Calculated properties

When SrPb<sub>5</sub>Te<sub>6</sub> (space group #12) is calculated with MACE-MPA-0 (machine-learned potential), the volume is 36.0 Å³ per atom.
We ran MACE-MPA-0 (machine-learned potential) on Ni<sub>2</sub>Co<sub>3</sub>Ru<sub>5</sub> (space group #38) (Amm2 configuration, 50% heteroatomic pairs) and found that its volume is 12.5 Å³ per atom.
We ran LDA on Y<sub>2</sub>RePt<sub>3</sub>Si<sub>4</sub> (space group #115) and found that its volume is 16.5 Å³ per atom.
We ran r²SCAN+D3(BJ) on C<sub>22</sub>H<sub>8</sub>S<sub>6</sub> (space group #2) (at a pressure of 1 GPa) and found that its volume is 11.2 Å³ per atom. In the lab, C22H8S6 (P-1) at ambient pressure shows a volume of 12.17 Å³/atom (298 K, diffraction).